DFT results

ZnSnS$_2$ (P4mm, #99)
functional: DFT-LDA
D(E) averaged from about 0.4 eV below to about 0.4 eV above E$_F$: 0.192 states/eV per atom

Cs$_4$RhAuC$_4$ (P-3m1, #164)
functional: GGA-PBEsol
V/N: 29 Å3/atom

beta-Ge3N4 (P63/m), +2% biaxial strain in the (0001) plane
functional: PET-OMat-S (machine-learned potential)
strain energy per atom: 11.99 meV/atom
direction-averaged in-plane stress σ$_{ip}$ (positive for tension): 7.340 GPa

Cs$_2$LiCoF$_6$ (P-3m1, #164)
functional: PBE+U
magnetization M: 0.4 μB/atom

ordered SnS$_{1.25}$Se$_{0.75}$ (R3m, #160), biaxially strained by -1.6% in the (0001) plane
functional: HSE06@PBE
calculated smallest direct gap: 1.047 eV
experiment: unstrained SnS1.25Se0.75 (alloy, P-3m1): optical gap 1.71 eV (300 K, piezoreflectance)

KAgCrF$_6$ (Imma, #74)
functional: PBE+U
lattice parameter a: 7.195 Å
b lattice parameter: 7.473 Å
cell length c: 10.53 Å

PtCuAl$_3$ (P-3m1, #164)
functional: GGA-PBE
D(E) averaged from about 0.2 eV below to about 0.2 eV above E$_F$: 0.175 states/eV per atom

MgGeO$_3$ ilmenite, +1.5% strain along the [11-20] axis, no transverse cell relaxation
functional: rigid-ion Morse (force field)
strain energy per atom: 2.576 meV/atom
uniaxial tensile stress (negative in compression): 5.431 GPa

GaBiO$_4$ (P3$_1$21, #152), biaxially strained by -3% in the (0001) plane
functional: SevenNet-l3i5+D3(BJ) (machine-learned potential)
V/N: 15 Å3/atom

BaAg$_2$Pb (R-3m, #166), -2% [0001] uniaxial strain
functional: GGA-PBEsol
D(E) averaged from about 0.2 eV below to about 0.2 eV above E$_F$: 0.305 states/eV per atom
average v$_F$: 6.785 10⁵ m/s
uniaxial tensile stress (negative in compression): -0.752 GPa

NaAsF6 (R-3)
functional: GGA-PBEsol
calculated band gap: 4.8 eV

WMoS4, sheet, +1.5% biaxial strain in its plane
functional: revPBE
VBM depth below vacuum: 5.6 eV

NiRu (P4/mmm)
functional: r²SCAN
V/N: 12 Å3/atom

Fe$_3$Pd$_7$Ga$_4$ (R3, #146)
functional: GGA-PBE
V/N: 15 Å3/atom

Sn$_3$BrI$_5$ (P3m1, #156)
functional: r2SCAN+rVV10
effective mass of electrons: 0.46 m_e

Sr$_2$BN$_2$Br (R-3m, #166), biaxially strained by -2% in the (0001) plane
functional: GGA-PBEsol
lowest q = 0 optical phonon frequency ν$_{opt}$ (minus sign if imaginary): 54.02 cm-1
average ε$_∞$: 3.740
long-wavelength index of refraction (isotropic average): 1.934
extraordinary minus ordinary refractive index: 0.099